## Mo6NiSe8 (R-3)
PBE results
volume: 20 Å³ per atom

## Ga15In2Co5Y6 (C2/m)
PBE results
volume: 18 Å³ per atom

## Al4C2Ge (R3m)
LDA results
energy of formation: 0.1 eV per atom

## Si6C5Ge (Cm), (001) in-plane biaxial strain of -1.2%
PBE results
longest distance from Ge to its first shell of neighbours: 2.263 Å
strain normal to the (001) plane: 0.576 %

## Al2GaInAs2Sb2 (Cc)
SevenNet-l3i5 (machine-learned potential) results
bulk modulus: 53 GPa

## W3Ag (Cmmm), at 4.5 GPa
EAM (force field) results
volume: 16 Å³ per atom

## YInGa2Al2P6 (Cm), -2.4% biaxial strain in the (010) plane
GW (G0W0@PBE) results
theoretical smallest direct gap: 1.882 eV

## Mg2SnGeN4 (Pc), +2% biaxial strain in the (001) plane, other dimensions held
PBEsol results
mean distance to the nearest neighbour: 1.963 Å
shortest distance from N to its first shell of neighbours: 1.886 Å
longest distance from N to its first shell of neighbours: 2.149 Å

## NbMoPt2 (Pm)
PBEsol results
volume: 15 Å³ per atom

## Cs3CoBr5 (I4/mcm), spins ferromagnetic
PBE results
lattice constant a: 9.883 Å
lattice constant c: 15.30 Å
density: 3.811 g/cm³
mean distance to the nearest neighbour: 2.980 Å
experiment: Cs3CoBr5 (tetragonal, Cs3CoCl5 type, I4/mcm): a = 9.619, c = 15.163 Å

## TaSTe (R3m)
rev-vdW-DF2 results
volume: 23 Å³ per atom

## Rb4TiPtBr12 (P-3m1)
PBE results
remark: doubtful
hole mass (harmonic mean over directions): 2.806 m_e

## Al2CaSi2 (P-3m1)
PBE results
density: 2.352 g/cm³
mean distance to the nearest neighbour: 2.620 Å
lattice constant a: 4.157 Å
lattice constant c: 7.085 Å
mean distance from the Ca site to its 6 nearest neighbours: 3.042 Å
experiment: a = 4.13, c = 7.145 Å (diffraction)

## CoCaSi2O6 (C2/c), FM spin arrangement
LAK results
largest spin moment on one atom: 2.727 μB
experiment: CoCaSi2O6 (C2/c): ordered moment = 3.3 μB (for Co, neutron powder diffraction)

## antifluorite Na2S (Fm-3m), +1% biaxial strain in the (001) plane
LDA results
theoretical band gap: 2.2 eV

## Ga2Sc8YLaN12 (C2/m)
r²SCAN results
mean distance from the La site to its 6 nearest neighbours: 2.391 Å

## ordered Ge0.25Si0.75 (R3m), (0001) in-plane biaxial strain of -0.75%
SevenNet-l3i5 (machine-learned potential) results
lowest optical phonon at the zone centre (negative if imaginary): 110.3 cm⁻¹

## ordered SnS0.2Te0.8 (I4/mmm), under uniaxial strain of +1.5% in the [001] direction
PET-OMAD-S (machine-learned potential) results
volume: 30 Å³ per atom

## gamma-TaNO, under uniaxial strain of +2.25% in the [010] direction
PBE results
theoretical smallest direct gap: 2.442 eV
experiment: unstrained TaNO (C2/m): smallest direct gap = 2.59 eV (powder, optical)

## AgCrAs2O7 (C2)
r²SCAN results
largest spin moment on one atom: 2.890 μB

## ordered ZnS0.5Se0.5 (P3m1), (0001) in-plane biaxial strain of -4.5%
PET-OMat-S (machine-learned potential) results
energy relative to the unstrained cell: 38.64 meV/atom
mean in-plane stress, positive in tension: -6.613 GPa

## InAgAsCl (P3m1), (0001) in-plane biaxial strain of +1%
r²SCAN results
lattice constant a: 4.329 Å
lattice constant c: 7.002 Å
density: 4.867 g/cm³
mean distance to the nearest neighbour: 2.561 Å
shortest distance from Ag to its first shell of neighbours: 2.515 Å
longest distance from Ag to its first shell of neighbours: 2.753 Å

## Hg4SSeTe2 (R3m)
Stillinger-Weber (force field) results
shear modulus (Hill average): 16.23 GPa
Young's modulus (Hill average): 43.83 GPa
elastic constant C11: 70.94 GPa
elastic constant C12: 37.89 GPa
elastic constant C13: 35.82 GPa
elastic constant C33: 77.31 GPa

## Al10TiNb (P312)
r²SCAN results
density of states within about 0.4 eV of the Fermi level: 0.571 states/eV per atom

## LiLaTi2O6 (P4/mmm)
SevenNet-l3i5 (machine-learned potential) results
shear modulus (Hill average): 81.17 GPa
Young's modulus (Hill average): 211.4 GPa
elastic constant C11: 306.9 GPa
elastic constant C12: 94.40 GPa
elastic constant C13: 125.4 GPa
elastic constant C33: 300.0 GPa

## Sn2GePb (P3m1)
PBEsol results
volume: 33 Å³ per atom

## FeCr3Si4 (R3)
MACE-MPA-0 (machine-learned potential) results
bulk modulus: 168 GPa

## SiC (P63/mmc)
HSE06 results
theoretical band gap: 1.4 eV
experiment: SiC (4H, P63mc): band gap = 3.26 eV (indirect)

## ZrHfSr2O6 (P4/mmm), P = 20 GPa
PBEsol results
lattice constant a: 5.637 Å
lattice constant c: 3.985 Å
density: 7.093 g/cm³
mean distance to the nearest neighbour: 2.154 Å
shortest distance from Hf to its first shell of neighbours: 1.985 Å
longest distance from Hf to its first shell of neighbours: 1.993 Å

## ordered Ta0.25Nb0.75O2 (Cmmm)
MACE-MPA-0 (machine-learned potential) results
energy of formation: -2.7 eV per atom

## ordered Mg0.2Zn0.8O (I-4m2), under uniaxial strain of -0.75% in the [001] direction
rigid-ion Morse (force field) results
volume: 12 Å³ per atom

## Ti2VHfO8 (Cmm2), (100) in-plane biaxial strain of +1%, no out-of-plane cell relaxation
optB86b-vdW results
theoretical band gap: 0.0 eV